Calculations on BaS3 (barium trisulfide) (P-421m) with revPBE0 yield a calculated band-gap energy of 3.29 eV. Measurements on BaS3 (P-421m) find a band gap of 2.51 eV (nanostructure, diffuse reflectance).

With HSE12, we obtain for Si2GeSSe5 (P3m1) a calculated band-gap energy of 0.99 eV.

Calculations on InS (P63/mmc) with HSE06+D3 yield a calculated band-gap energy of 1.78 eV. In the lab, InS (orthorhombic, Pnnm) shows a band gap of 1.9 eV.

Calculations on Cd2SnSSe2 (P3m1) (on the lattice of Cd2ZnSSe2) with HSE03 yield a calculated band-gap energy of 0.89 eV.

Calculations on YSeO (Cmce) with ωB97X yield a calculated band-gap energy of 5.71 eV.

Calculations on Ga2AsSb (Cm) (+3% uniaxial strain along [100]) with LDA yield a calculated band-gap energy of 0.00 eV. As measured, unstrained GaAs0.5Sb0.5 (alloy, F-43m) has a band gap of 0.81 eV.

Calculations on SrI2 (R-3m) with DSH+SOC yield a calculated band-gap energy of 5.88 eV.

With HSEsol, we obtain for In2Ga2AsSb3 (P-4m2) (on the lattice of In2Al2AsSb3) a calculated band-gap energy of 0.30 eV.

Calculations on Cs3Cu3As2 (R-3m) with GGA-PBEsol yield a calculated band-gap energy of 1.22 eV.

Calculations on Mg4Hg2Te3S3 (P1) with LDA yield a calculated band-gap energy of 0.93 eV.

With HSE, we obtain for Sr3TaVO8 (R3m) a calculated band-gap energy of 5.53 eV.

With HISS, we obtain for Li2CdSnBr6 (R3) a calculated band-gap energy of 3.66 eV.

With r2SCAN+rVV10, we obtain for YNi3Cu2 (P6/mmm) (-0.75% biaxial strain in the (0001) plane) a calculated band-gap energy of 0.00 eV.

Calculations on MoNiAs (P-62m) with HSE yield a calculated band-gap energy of 0.00 eV.

With r²SCAN, we obtain for Bi2O2Te (I4/mmm) (remark: doubtful: the gap is so narrow that the bands may be crossed or inverted) a calculated band-gap energy of 0.13 eV.

Calculations on Ge9C (R3m) (-1.6% uniaxial strain along [0001]) with HSE yield a calculated band-gap energy of 0.00 eV.